InAlPBi [R3m]
functional: MACE-MPA-0 (machine-learned potential)
stiffness matrix element C44: 16.67 GPa

Au<sub>2</sub>Cu [P-3m1, #164]
functional: DFT-PBE
V/N: 16.2 A^3/atom

Fe<sub>2</sub>PtNi<sub>5</sub> [P4/mmm, #123], uniaxial [001] strain of +0.5%
functional: DFT-PBE
magnetization M: 1.19 μB per atom

MgCd<sub>2</sub>ZnS<sub>4</sub> [Pm, #6]
functional: DFT (LDA)
remark: doubtful: it includes the strain energy of another functional's geometry
formation enthalpy: -0.92 eV per atom

TaMo [Cmmm, #65]
functional: DFT (LDA)
DOS near E<sub>F</sub> (about ±0.2 eV): 0.631 states/eV per atom
mean Fermi speed: 7.334 10⁵ m/s

MnFe<sub>2</sub> [P-3m1, #164], (0001) biaxial strain, ε<sub>∥</sub> = -3%, ε<sub>⊥</sub> = 0
functional: DFT-PBEsol
DOS near E<sub>F</sub> (about ±0.2 eV): 1.153 states/eV per atom
spin polarization near the Fermi level: 45.81 %
maximum atom-resolved spin moment: 1.995 Bohr magnetons
mean in-plane stress (negative in compression): -21.71 GPa

ZnAl2GeN4 [Pm]
functional: DFT-PBEsol
formation enthalpy: -0.86 eV per atom

HfTa<sub>2</sub>Si<sub>6</sub> [C222, #21], (010) biaxial strain, ε<sub>∥</sub> = +2.4%, ε<sub>⊥</sub> = 0
functional: DFT-PBE
average distance from each atom to its closest neighbor: 2.641 Å
shortest center-to-vertex distance in the Si coordination polyhedron: 2.612 Å
largest Si–ligand distance in the first coordination shell: 3.433 Å

Cd4HgSe5 [I-4]
functional: DFT-PBEsol
formation enthalpy: -0.49 eV per atom

insoluble anhydrite (calcium sulfate), uniaxial [100] strain of -0.8%
functional: DFT-PBEsol
V/N: 12.5 A^3/atom
lab value: unstrained CaSO4 (Cmcm): volume = 12.72 Å³/atom (diffraction)

TiMo<sub>3</sub>N<sub>4</sub> [P2/m, #10]
functional: RPBE
remark: doubtful: it includes the strain energy of another functional's geometry
formation enthalpy: -0.52 eV per atom

MgCdS<sub>2</sub> [P3m1, #156], uniaxial [11-20] strain of +4.5%
functional: HSE06@PBE
computed minimum vertical band gap: 2.711 eV

K<sub>2</sub>Sn<sub>2</sub>CS [P3m1, #156]
functional: DFT (r2SCAN)
DOS near E<sub>F</sub> (about ±0.2 eV): 0.667 states/eV per atom

WPBr [P-6m2, #187]
functional: PBE+D3(BJ)
V/N: 17.8 A^3/atom

W3MoGeSi7 [Pm], -3% biaxial strain in the (010) plane, other dimensions held
functional: vdW-DF-cx
DOS near E<sub>F</sub> (about ±0.4 eV): 0.112 states/eV per atom

GaSe, sheet
functional: DFT-PBE
in-plane ⟨Y<sub>2D</sub>⟩: 65.95 N/m

Zn6Sb3As [R-3m]
functional: LAK
remark: doubtful
DOS near E<sub>F</sub> (about ±0.2 eV): 0.259 states/eV per atom

HfZrRuN<sub>3</sub> [P2<sub>1</sub>/m, #11]
functional: revPBE
formation enthalpy: -1.09 eV per atom

Al<sub>2</sub>BAs<sub>3</sub> [P3m1, #156]
functional: DFT-PBE
shear modulus (VRH average): 46.85 GPa
E<sub>VRH</sub>: 116.7 GPa
stiffness matrix element C11: 135.2 GPa
stiffness matrix element C12: 41.25 GPa
stiffness matrix element C13: 38.94 GPa

GaAlAs2 [P3m1], +0.75% biaxial strain in the (0001) plane
functional: DFT-PBE
computed minimum vertical band gap: 0.755 eV

Mo<sub>2</sub>Ga<sub>3</sub> [P4/m, #83]
functional: DFT-PBE
formation enthalpy: 0.00 eV per atom

K2MgCrF6 [I4/mmm], at 2.5 GPa
functional: DFT-PBE
V/N: 13.8 A^3/atom

HfZr<sub>2</sub>VN<sub>4</sub> [P4mm, #99], (001) biaxial strain, ε<sub>∥</sub> = +2%, ε<sub>⊥</sub> = 0
functional: DFT-PBE
average distance from each atom to its closest neighbor: 2.184 Å
shortest center-to-vertex distance in the Zr coordination polyhedron: 2.155 Å
largest Zr–ligand distance in the first coordination shell: 2.384 Å

PbPd3Te4 [Pmmm]
functional: DFT-PBE
formation enthalpy: -0.19 eV per atom

aluminum tantalate (AlTaO<sub>4</sub>) [P2/c, #13]
functional: MS2
remark: doubtful: it includes the strain energy of another functional's geometry
formation enthalpy: -3.08 eV per atom

W2TeO9 [Cmmm], -3.6% uniaxial strain along [100]
functional: DFT-PBE
uniaxial tensile stress (negative in compression): -13.28 GPa

sodium lanthanum titanate (NaLaTi<sub>2</sub>O<sub>6</sub>) [I-42m, #121], -2.4% (001) biaxial strain
functional: hybrid DFT (HSE06)
computed minimum vertical band gap: 3.633 eV

Si<sub>2</sub>CGe [Cm, #8], uniaxial [100] strain of +2.4%
functional: PET-OMAD-S (machine-learned potential)
V/N: 15.2 A^3/atom

ε-dititanium nitride [P4<sub>2</sub>/mnm, #136], +0.5% (001) biaxial strain
functional: DFT-PBE
out-of-plane strain ε<sub>⊥</sub> for the (001) orientation: -0.234 %

SrPbHfTiO<sub>6</sub> [I-4, #82], -1% (100) biaxial strain
functional: DFT-PBEsol
energy difference ΔE with respect to the unstrained lattice: 2.952 meV per atom
mean in-plane stress (negative in compression): -3.537 GPa

Pb<sub>5</sub>STe<sub>4</sub> [I4/mmm, #139]
functional: DFT-PBE
hole effective mass m<sub>h</sub>* harmonically averaged over directions: 0.141 m_0

tetragonal zirconia
functional: DFT-PBE
remark: doubtful
hole effective mass m<sub>h</sub>* harmonically averaged over directions: 1.597 m_0